First-principles data

With r2SCAN+D3(BJ)-ATM, we obtain for As5In6P (P3m1) (+2.4% (0001) biaxial strain) an atomic volume of 28.6 Å3/atom.
With PBEsol, we obtain for C2Cd3Ge3In2 (P-6m2) (under an applied pressure of 3 GPa) an atomic volume of 19.5 Å3/atom.
With PBE, we obtain for chalcopyrite As2GeZn (-1% uniaxial strain parallel to [001]) an atomic volume of 23.4 Å3/atom. As measured, unstrained As2GeZn (I-42d) has a volume of 22.40 Å³/atom (diffraction).
Calculations on ordered SnS1.25Se0.75 (P3m1) (+1.6% (0001) biaxial strain) with MACE-MPA-0+D3(BJ) (machine-learned potential) yield an atomic volume of 24.1 Å3/atom.
With r2SCAN, we obtain for B1 InN an atomic volume of 12.6 Å3/atom. When InN (P63mc) is measured, the volume is 15.39 Å³/atom (diffraction).
With PBE+D3(BJ), we obtain for monoclinic HNaO (P21/m) (-2% uniaxial strain parallel to [100]) an atomic volume of 10.0 Å3/atom. When unstrained HNaO (P21/m) is measured, the volume is 10.98 Å³/atom (diffraction).
Calculations on NbO6Sr2Ti (P4/mmm) (+1.6% (100) biaxial strain) with PBEsol yield an atomic volume of 12.7 Å3/atom.
Calculations on Au6Cs4S5 (P31m) (+1.5% (0001) biaxial strain) with PBEsol+D3(BJ) (remark: doubtful: it relaxed to a cell whose proportions differ from the given one's by over 8%) yield an atomic volume of 27.3 Å3/atom. As measured, unstrained Au6Cs4S5 (P31m) has a volume of 32.04 Å³/atom (diffraction).
Calculations on ordered Ge0.25Si0.75O2 (P-4) (+2% uniaxial strain parallel to [100]) with PET-OMAD-S (machine-learned potential) yield an atomic volume of 15.6 Å3/atom.
Calculations on AsLaNi (P63/mmc) with PBE yield an atomic volume of 20.7 Å3/atom.
With LDA, we obtain for β-CdH2O2 an atomic volume of 8.9 Å3/atom. In the lab, CdH2O2 (Cm) shows a volume of 9.85 Å³/atom (diffraction).
Calculations on CoFe7MnNi5 (P4mm) with PBEsol (remark: doubtful) yield an atomic volume of 10.7 Å3/atom.
Calculations on As (Imma) (under an applied pressure of 2 GPa) with PBE+D3(BJ) yield an atomic volume of 20.0 Å3/atom. Experimentally, As (R-3m) at ambient pressure has a volume of 21.30 Å³/atom (4 K, diffraction).
Calculations on O2Ti(B) (C2/m) with MACE-MPA-0 (machine-learned potential) yield an atomic volume of 12.3 Å3/atom. Experiment gives TiO2 (P42/mnm) a volume of 10.39 Å³/atom (300 K, diffraction).
Calculations on Ca2MnO6Ti (P4/mmm) with LDA (remark: not the ground state) yield an atomic volume of 10.5 Å3/atom.
Calculations on BaCrCsO3 (Cmce) with PBE+U yield an atomic volume of 20.1 Å3/atom.
With PBEsol, we obtain for CrNbO4 (Imm2) an atomic volume of 17.3 Å3/atom.
With GFN1-xTB (tight binding), we obtain for ordered Cd0.5Mg0.5Ga2O4 (F-43m) (+2% (001) biaxial strain) an atomic volume of 11.7 Å3/atom.
With PET-OMat-S (machine-learned potential), we obtain for AlCoTeSe (P3m1) an atomic volume of 19.5 Å3/atom.
With r2SCAN, we obtain for CaInGe (P-62m) an atomic volume of 24.5 Å3/atom.
Calculations on CrO3 (Ama2) (-2.4% (001) biaxial strain) with PET-OMat-S+D3(BJ) (machine-learned potential) yield an atomic volume of 14.2 Å3/atom. Experiment gives unstrained CrO3 (Ama2) a volume of 14.71 Å³/atom (diffraction).
Calculations on ordered Sb2Se0.5Te2.5 (Cm) (under an applied pressure of 2 GPa) with r2SCAN+rVV10 yield an atomic volume of 30.2 Å3/atom.
Calculations on ordered Hf0.25Ti0.75N (C2/m) (-1.2% (100) biaxial strain) with PBE yield an atomic volume of 10.0 Å3/atom.
With PBE, we obtain for B4NiPr (I4/mmm) an atomic volume of 10.7 Å3/atom.
With Stillinger-Weber (force field), we obtain for ordered ZnSe0.5Te0.5 (P-4m2) an atomic volume of 25.6 Å3/atom.
With r2SCAN, we obtain for HNa2O4P (P21) (-1% uniaxial strain parallel to [010]) an atomic volume of 11.1 Å3/atom.
With PBE, we obtain for GaInO4Zn (R3m) (+1.6% (0001) biaxial strain) an atomic volume of 12.4 Å3/atom.
Calculations on La4AgGaO8 (C2/m) with PBEsol yield an atomic volume of 14.6 Å3/atom.
With GFN1-xTB (tight binding), we obtain for GeSi7 (I-42m) (-1% biaxial strain in the (001) plane) an atomic volume of 22.1 Å3/atom.
With PET-OMat-S+D3(BJ) (machine-learned potential), we obtain for ordered Cd0.4Zn0.6S (R3m) (-3% (11-20) biaxial strain) an atomic volume of 21.0 Å3/atom.
Calculations on ordered Ta0.5Nb0.5N (Imm2) with r2SCAN yield an atomic volume of 10.8 Å3/atom.
With PBE, we obtain for AuCl3CsCu (Ama2) (-1.6% uniaxial strain parallel to [100]) an atomic volume of 31.7 Å3/atom.